Simulation summary

rev-vdW-DF2 gives ordered MoS0.8Se1.2 (space group P-3m1) (lattice parameters set to Sn5S4Se6 values) a theoretical band gap of 0.0 eV. DFT-PBE predicts that WTiSi2 (space group Pm) (+0.8% uniaxial strain along [100]) has a theoretical band gap of 0.0 eV. DFT-PBEsol predicts that ZrTi3O8 (space group Cm) has a theoretical band gap of 2.8 eV. DFT-r2SCAN gives ordered PbSe0.5Te0.5 (space group R-3m) a theoretical band gap of 0.9 eV. Experiment gives PbSe0.5Te0.5 (alloy, Fm-3m) a band gap of 0.3 eV (300 K, optical gap). PBE0 predicts that NiAs-type MnSe (space group P63/mmc) (+2% biaxial strain in the (0001) plane, other dimensions held) has a theoretical band gap of 2.7 eV. Experimentally, unstrained MnSe (NaCl type, Fm-3m) has a band gap of 2.5 eV. LAK predicts that pyrite-type OsS2 (space group Pa-3) has a theoretical band gap of 0.6 eV. Experimentally, it has an optical gap of 2.0 eV (pyrite, polycrystal). DFT-PBE predicts that Al4In2N5P (space group P3m1) has a theoretical band gap of 0.0 eV. DFT-PBE gives Mo5N6W (space group C2/m) (shear strain of +1.5% between the [100] and [010] directions) a theoretical band gap of 0.0 eV. HSE06@PBE predicts that HgMg2STe3Zn (space group Pmm2) (under biaxial strain of -1% in the (001) plane) has a theoretical band gap of 1.3 eV. SCAN predicts that AlAs5Ga2In2 (space group R3m) (remark: doubtful: so small a gap may close between the k-points) has a theoretical band gap of 0.1 eV. HSE06@PBE predicts that GeHfN8Si3Sn (space group Pm) (P = 4.5 GPa) has a theoretical band gap of 3.3 eV. DFT-PBEsol predicts that ordered NiGe0.25Si0.75 (space group P2_1) (P = 8 GPa) has a theoretical band gap of 0.0 eV. mBJ gives GaO6Sr2Ta (space group I4/m) (under biaxial strain of +1% in the (001) plane) a theoretical band gap of 5.2 eV. DFT-PBEsol predicts that BiFO (space group R-3m) (under biaxial strain of -2.4% in the (0001) plane) has a theoretical band gap of 2.9 eV. When unstrained BiFO (P4/nmm) is measured, the band gap is 3.93 eV (powder, diffuse reflectance). r2SCAN+rVV10 gives ReSe2Te2W (space group P-6m2) a theoretical band gap of 0.0 eV. HSE06+D3(BJ) gives β-quartz GeO2 a theoretical band gap of 5.2 eV. As measured, GeO2 (rutile, P42/mnm) has a band gap of 4.68 eV.